DFT-r2SCAN predicts that monoclinic Al2 C3 N6 (C2/m) has a calculated electronic band gap of 3.1 eV. DD-r2SCANH with spin-orbit coupling gives ThSn2O4 (I4/mmm) an offset of the lowest direct gap above the band gap computed with DD-r²SCANH of 0.16 eV. DFT-r2SCAN gives tetragonal Cu1 S2 Zn1 (P-4m2) an enthalpy of formation of -0.6 eV/atom. DFT-r2SCAN predicts that the (211) antiperovskite Ca3PbO surface (Pm-3m) has a surface energy per unit area of 0.9 J/m2. DFT-r2SCAN predicts that half-Heusler TbNiSb has a V/N of 21 A^3/atom. When TbNiSb (F-43m) is measured, the volume is 21.11 Å³/atom (diffraction). DFT-HSE06 predicts that orthorhombic Cd1 Cl4 Tl2 (Cmce) has a calculated electronic band gap of 3.9 eV. DFT-HSE06 predicts that trigonal Cd1 Cl6 Pb1 (P312) has a calculated electronic band gap of 2.6 eV. r2SCAN+rVV10 predicts that BaCu2SeS (Pnma) has a magnetic moment per atom of 0.0 μB per atom. DFT-r2SCAN predicts that WB (I41/amd) has a V/N of 15 A^3/atom. TASK gives orthorhombic indium oxide iodide (InOI) (Pmmn) a calculated min. direct gap minus Eg (TASK mGGA) of 0.31 eV. DFT-r2SCAN predicts that rhombohedral C5 Hf6 Hg4 (R-3m) has an elongation of the Wulff shape of 1 and a nanoparticle formation energy (size 5 nm) of -0.596 eV/atom. DFT-HSE06 gives beta-lanthanum hydride oxide a calculated Eg^dir of 5.28 eV. r2SCAN+rVV10 gives triclinic Cl12 Na2 Tb2 Th1 (P1) a calculated density of 4.28 g/cm³ and a formation energy with respect to competing phases of 8 meV atom⁻¹. BEEF-vdW, on RPBE's structures gives the (001) surface of ThRu2SiP (P4/mmm) a N adsorption energy (BEEF-vdW) of -1.06 eV. r2SCAN+rVV10 predicts that hexagonal As1 Ce1 H1 (P6_3/mmc) has an enthalpy of formation of -1.1 eV/atom. r2SCAN+rVV10 predicts that CsRu2Sb2 (I4/mmm) has a calculated density of 6.99 g/cm³, a cohesive energy of 4.16 eV/atom and a DOS at EF of 0.658 per eV per atom. DFT-r2SCAN gives orthorhombic dilithium metasilicate (Li2SiO3) (Cmc2_1) a calculated density of 2.55 g/cm³ and a cohesive energy of 5.46 eV/atom. As measured, it has a density of 2.52 g/cm³ (298 K). DFT-r2SCAN predicts that delafossite SmCuO2 has an enthalpy of formation of -2.5 eV/atom. DFT-r2SCAN gives Mg2Ti2C (P-3m1) a calculated density of 3.11 g/cm³, a formation energy with respect to competing phases of 0 meV atom⁻¹, a cohesive energy of 4.53 eV/atom and a DOS at EF of 0.46 per eV per atom. r2SCAN ΔSCF with a full core hole predicts that a surface of H3C–Si(O)–Si–NH2 dimers at a strain of +0.72% has a Si 2p chemical shift for the right-hand atom of 0.51 eV. r2SCAN+rVV10 predicts that orthorhombic strontium dibromide (SrBr2) (Pbca) has an enthalpy of formation of -2.4 eV/atom. In the lab, SrBr2 (P4/n) shows a formation enthalpy of -717.6 kJ/mol (298 K). r2SCAN+U gives NaMnO2 (Pmmn) a calculated density of 4.23 g/cm³ and a formation energy with respect to competing phases of -73 meV atom⁻¹. Experimentally, it has a density of 4.2 g/cm³ (β). DFT-r2SCAN predicts that Ac2Pt (Pnma) has an enthalpy of formation of -0.8 eV/atom. HSE06+D3 gives tetragonal magnesium gallium selenide (MgGa2Se4) (I-42m) an enthalpy of formation of -0.9 eV/atom. a learned potential, which relaxed it where DFT didn't gives tetragonal Pt1 Sc1 Zr1 (P4/nmm) a volume of the structure optimised with an ML potential alone of 19.68 A^3/atom, a formation energy from geometry optimization with a machine learning interatomic potential alone of -0.753 eV/atom and an energy above hull after MLIP-only relaxation of 153 meV atom⁻¹. DFT-r2SCAN gives the (102) L10 PtZn surface a surface energy per unit area of 1.7 J/m2. DFT-r2SCAN gives B in Si(001) under +2.5% strain exposed to As at Δμ_As = −0.66 eV a chemical potential Δμ at clearing of -0.907 eV, an average surface stress τ_avg of 1.99 N/m, a distance to the nearest phase transition of 0.20 eV and a segregation energy ΔE_seg of -0.453 eV. BEEF-vdW predicts that orthorhombic Al6 Ba1 Sr1 (Amm2) has an enthalpy of formation of -0.2 eV/atom. DD-r2SCANH with spin-orbit coupling predicts that tetragonal Be1 F4 Na1 Tl1 (I-4) has an offset of the lowest direct gap above the band gap computed with DD-r²SCANH of 0.40 eV. DFT-PBE predicts that tetragonal Cs1 Ir2 Si2 (I4/mmm) has a calculated density of 7.73 g/cm³, a cohesive energy of 5.32 eV/atom and a DOS at EF of 0.54 per eV per atom. DFT-PBE gives Li4La3Ge4 (Immm) a V/N of 22 A^3/atom. In experiments on it, the volume is 21.33 Å³/atom (200 K, diffraction). DFT-r2SCAN predicts that orthorhombic gadolinium orthoaluminate has an enthalpy of formation of -3.6 eV/atom. Experiment gives it a formation enthalpy of -1785 kJ/mol (perovskite, 298 K).